{"compound": "tetragonal rutile SnO2", "method": "rigid-ion Morse (force field)", "G_Hill [GPa]": 116.7, "Young's modulus E in the Hill approximation [GPa]": 296.1, "elastic constant C11 [GPa]": 302.0, "elastic constant C12 [GPa]": 187.9, "elastic constant C13 [GPa]": 131.3, "elastic constant C33 [GPa]": 421.5, "lab value": "shear modulus 98 GPa (polycrystal, 293 K), Young's modulus 263 GPa (298 K), C11 261.7 GPa (cassiterite (rutile structure), 298 K), C12 177 GPa (single crystal, ultrasonic pulse superposition), C13 155.5 GPa (cassiterite (rutile structure), 298 K), C33 449.6 GPa (cassiterite (rutile structure), 298 K)"}
{"compound": "Al2CS", "space_group": "P3m1", "method": "PET-OMAD-S (machine-learned potential)", "lowest optical phonon frequency at Γ (imaginary shown as negative) [cm^-1]": 152.2}
{"compound": "BaSrZr2O6", "space_group": "Amm2", "system": "under biaxial strain of +1.6% in the (100) plane", "method": "DFT-PBE", "hole eff. mass (directional harmonic avg.) [m₀]": 1.458, "E_strain [meV per atom]": 6.278, "avg. in-plane stress (+ = tension) [GPa]": 4.203}
{"compound": "ScTaO4", "space_group": "P-4m2", "system": "with the lattice vectors of TiTaO4", "method": "DFT-PBE", "calculated band gap [eV]": 2.56}
{"compound": "CaCd2As2", "space_group": "P-3m1", "system": "under biaxial strain of -1.5% in the (0001) plane", "method": "SevenNet-0 (machine-learned potential)", "lowest optical phonon frequency at Γ (imaginary shown as negative) [cm^-1]": 58.29}
{"compound": "AlBN2", "space_group": "Cm", "method": "RPBE", "calculated smallest direct gap [eV]": 2.984}
{"compound": "cubic Y2O3", "space_group": "Ia-3", "method": "DFT-PBEsol", "volume [Å³/atom]": 14.6, "lab value": "volume 14.91 Å³/atom (diffraction)"}
{"compound": "BiMnO3", "space_group": "P4mm", "method": "rev-vdW-DF2", "volume [Å³/atom]": 12.7}
{"compound": "Mg3Sn", "space_group": "Pm-3m", "method": "PET-MAD-S 1.6 (machine-learned potential)", "G_Hill [GPa]": 28.64, "Young's modulus E in the Hill approximation [GPa]": 70.90, "elastic constant C11 [GPa]": 83.17, "elastic constant C12 [GPa]": 26.03, "elastic constant C44 [GPa]": 28.68, "Poisson's ratio (Hill)": 0.238}
{"compound": "RuCo2Ni2Si10", "space_group": "I4mm", "system": "-2.25% biaxial strain in the (001) plane", "method": "LAK", "D(E) averaged from about 0.4 eV below to about 0.4 eV above EF [states/eV per atom]": 0.253}
{"compound": "ScPO4", "space_group": "I-4", "system": "under biaxial strain of +1.6% in the (001) plane", "method": "PET-OMAD-S (machine-learned potential)", "remark": "without LO-TO splitting", "highest Γ-point phonon frequency [cm^-1]": 1056}
{"compound": "PbGe", "space_group": "F-43m", "method": "PET-OMAD-S (machine-learned potential)", "volume [Å³/atom]": 31.6}
{"compound": "V2TaNbO8", "space_group": "C222", "system": "-4.5% biaxial strain in the (001) plane", "method": "SevenNet-0 (machine-learned potential)", "volume [Å³/atom]": 12.4}
{"compound": "Ta", "space_group": "Im-3m", "system": "-1% biaxial strain in the (001) plane", "method": "DFT-r2SCAN", "calculated band gap [eV]": 0.00, "lab value": "unstrained Ta (Im-3m): band gap 0 eV (a metal, no gap)"}
{"compound": "MoSeTe", "system": "freestanding sheet", "method": "rSCAN", "remark": "doubtful", "VBM depth below vacuum [eV]": 5.11}
{"compound": "Ga3AlP2As2", "space_group": "Amm2", "method": "GW (G0W0 from PBE)", "calculated band gap [eV]": 1.73}